Simulation summary

Compound & Symmetry & Case & Method & Result & lab value \\
\hline
ordered BaMo$_{0.5}$W$_{2.5}$Se$_3$ & #6 & - & r2SCAN meta-GGA & E$_{mix}$ (ref. BaMo$_3$Se$_3$ and BaW$_3$Se$_3$, both P63/m) -0.860 meV/atom & - \\
MgCu$_2$SiS$_2$Se$_2$ & #42 & - & r2SCAN meta-GGA & CBM effective mass 0.23 m_e & - \\
Hf$_5$TaC$_4$N$_2$ & #164 & neutral missing N atom, simulation box of 36 atoms & r2SCAN+SOC & N(E) within ~0.4 eV of E$_F$ 0.174 states/eV per atom & - \\
(10$\bar{1}$0) HfPdIn surface & #189 & 19.7 Å thick film & DFT-LDA & work function 4.15 eV & - \\
Ni4Au2Sn7 & - & (001) film, about 8 Å thick (on the ordered crystal's own axes), with Pb for the outermost Sn & HSE06 hybrid DFT & N(E) within ~0.2 eV of E$_F$ 0.482 states/eV per atom & - \\
AuCoO$_2$ & #166 & - & HSE06 hybrid DFT & calculated band-gap energy 1.38 eV & - \\
RbYS2 & R-3m & K substituting for Rb, 1 in 7 & r2SCAN meta-GGA & calculated largest spacing between adjacent energy levels near the Fermi level 2.742 eV; calculated E$_{LUMO}$ − E$_{HOMO}$ 2.742 eV & RbYS2 (R-3m): optical gap = 4.04 eV (at room temperature, from photoluminescence excitation spectra, on an Eu-doped single crystal) \\
Ag2Cu3 & P4/mmm & (100) surface, 4.2 Å film & DFT (PBEsol) & N(E) within ~0.2 eV of E$_F$ 0.302 states/eV per atom & - \\
(101) YTi$_2$Rh$_3$ surface & #123 & 8.8 Å thick film & r2SCAN+SOC & work function 3.59 eV & - \\
hexagonal perovskite barium nickelate & - & substitutional Ge on the Ni site (Ge_Ni), 1/6 substitution & HSE06 hybrid DFT & cell length a 5.664 angstrom; lattice constant c 4.798 angstrom; average distance from the impurity site to the 6 nearest atoms 1.894 angstrom; change in cell volume per atom 1.176 % & - \\
(110) TiNiAg surface & #107 & 11.2 Å thick film & DFT (PBEsol) & surface energy γ 1.79 J m-2 & - \\
NbAgGa$_2$ & #123 & Al substitutional on Ga, site fraction 1/16 & r2SCAN meta-GGA & energy of substitution -0.15 eV & - \\